Calculated properties

Ag$_{3}$BiO$_{6}$Tl$_{2}$ [C2/m] (+1.6% biaxial strain in the (100) plane) was studied in HSE06, where its volume per atom equals 17.1 Å3/atom. Within PBEsol, AgAuSc [I4mm] (remark: without LO-TO splitting) is found to have a highest phonon wavenumber at q = 0 (without LO–TO splitting) of 224 cm-1. PtSrZn [P4/nmm] was studied in PBEsol, where its calculated energy band gap equals 0.00 eV. Cl$_{3}$GeH$_{4}$N [R3] (at 1 GPa) was studied in PBEsol+D3(BJ), where its calculated energy band gap equals 1.03 eV. Within PBEsol, LiBeP [P4/nmm] (+1.5% uniaxial strain along [001]) is found to have an a-axis lattice constant of 3.575 Å, a unit cell dimension c of 6.041 Å, a mass density of 2.019 g/cm³, a nearest-neighbor distance averaged over all atoms of 2.345 Å, a minimum distance from P to its nearest neighbors of 2.219 Å and a longest P–X distance (X = first-shell neighbor) of 2.219 Å. Experiment gives unstrained LiBeP (anti-PbFCl type, P4/nmm) a density of 1.98 g/cm³. Experiment gives unstrained LiBeP (P4/nmm) a = 3.617, c = 6.032 Å. Au$_{3}$RbS$_{2}$ [P$\bar{3}$m1] was studied in PBEsol, where its static dielectric constant κ equals 10.4. Within LAK, AuSbSn$_{2}$ [R$\bar{3}$m] (+1% biaxial strain in the (0001) plane) is found to have a volume per atom of 28.5 Å3/atom. Within r2SCAN, MgO$_{2}$Zn [P$\bar{3}$m1] (-0.5% uniaxial strain along [0001]) is found to have a volume per atom of 9.5 Å3/atom.